{"compound": "orthorhombic GaCr3B4", "space_group": "Pmmm", "method": "PBEsol", "lattice constant a [Å]": 2.914, "lattice constant b [Å]": 2.928, "lattice constant c [Å]": 8.056, "density [g/cm³]": 6.496, "mean distance to the nearest neighbour [Å]": 1.950}
{"compound": "tetragonal Cr2Nb2CN", "space_group": "P4mm", "system": "(001) biaxial strain, ε = -1.5%", "method": "r2SCAN", "lattice constant a [Å]": 3.000, "lattice constant c [Å]": 7.368, "density [g/cm³]": 7.907, "mean distance to the nearest neighbour [Å]": 2.076, "shortest distance from N to its first shell of neighbours [Å]": 2.027, "longest distance from N to its first shell of neighbours [Å]": 2.336}
{"compound": "hexagonal CsMnF3", "space_group": "P63/mmc", "method": "PBE+U", "lattice constant a [Å]": 6.327, "lattice constant c [Å]": 15.36, "measured": "a = 6.23, c = 15.13 Å (hexagonal BaTiO3 type (CsMnF3 I), powder, X-ray diffraction)"}
{"compound": "TiW4", "space_group": "C2/m", "method": "PBE", "lattice constant a [Å]": 13.04, "lattice constant b [Å]": 4.488, "lattice constant c [Å]": 2.775, "density [g/cm³]": 16.17, "mean distance to the nearest neighbour [Å]": 2.731, "β of the conventional cell [°]": 98.12}
{"compound": "monoclinic SrC2N2S2", "space_group": "C2/c", "method": "r2SCAN", "lattice constant a [Å]": 10.02, "lattice constant b [Å]": 6.608, "lattice constant c [Å]": 8.119, "density [g/cm³]": 2.519, "mean distance to the nearest neighbour [Å]": 1.519, "β of the conventional cell [°]": 90.49, "measured": "a = 9.855, b = 6.629, c = 8.196 Å (diffraction, on the paper's own axes)"}
{"compound": "FeMnSSe", "system": "2D form", "method": "PBEsol", "remark": "doubtful", "lattice constant a [Å]": 3.541, "lattice constant b [Å]": 3.753, "mean distance to the nearest neighbour [Å]": 2.230, "height between the outermost atoms [Å]": 2.698}
{"compound": "InGaO3", "space_group": "R-3", "method": "PBE", "lattice constant a [Å]": 5.298, "lattice constant c [Å]": 14.30, "density [g/cm³]": 6.666, "mean distance to the nearest neighbour [Å]": 2.010, "shortest distance from O to its first shell of neighbours [Å]": 1.980, "longest distance from O to its first shell of neighbours [Å]": 2.306}
{"compound": "orthorhombic NbTiHf2N4", "space_group": "Pmmm", "method": "PBEsol", "lattice constant a [Å]": 3.106, "lattice constant b [Å]": 4.405, "lattice constant c [Å]": 6.250, "density [g/cm³]": 10.75, "mean distance to the nearest neighbour [Å]": 2.183, "shortest distance from N to its first shell of neighbours [Å]": 2.154}
{"compound": "HfZrAs3Se", "space_group": "P4mm", "system": "+3% biaxial strain in the (110) plane", "method": "LDA", "lattice constant a [Å]": 3.762, "lattice constant c [Å]": 8.144, "density [g/cm³]": 8.271, "mean distance to the nearest neighbour [Å]": 2.711, "shortest distance from Hf to its first shell of neighbours [Å]": 2.765, "longest distance from Hf to its first shell of neighbours [Å]": 2.895}
{"compound": "orthorhombic SnMnCs2Te4", "space_group": "Fddd", "method": "PBE", "lattice constant a [Å]": 6.809, "lattice constant b [Å]": 15.84, "lattice constant c [Å]": 26.20, "density [g/cm³]": 4.465, "mean distance to the nearest neighbour [Å]": 3.079, "shortest distance from Cs to its first shell of neighbours [Å]": 3.992, "measured": "a = 6.819, b = 15.063, c = 25.967 Å (diffraction, on the paper's own axes)"}
{"compound": "orthorhombic HfSiO4", "space_group": "Cmmm", "method": "PBE", "lattice constant a [Å]": 6.371, "lattice constant b [Å]": 6.563, "lattice constant c [Å]": 2.971, "density [g/cm³]": 7.232, "mean distance to the nearest neighbour [Å]": 1.862, "shortest distance from Hf to its first shell of neighbours [Å]": 2.045, "measured": "HfSiO4 (hafnon, I41/amd): density 6.97 g/cm³ (calculated from X-ray cell, synthetic)"}
{"compound": "monoclinic In2Sc2YN5", "space_group": "Cm", "system": "(001) biaxial strain, ε = -1%", "method": "PBEsol", "lattice constant a [Å]": 10.71, "lattice constant b [Å]": 3.246, "lattice constant c [Å]": 7.989, "density [g/cm³]": 6.494, "mean distance to the nearest neighbour [Å]": 2.260, "shortest distance from Y to its first shell of neighbours [Å]": 2.316}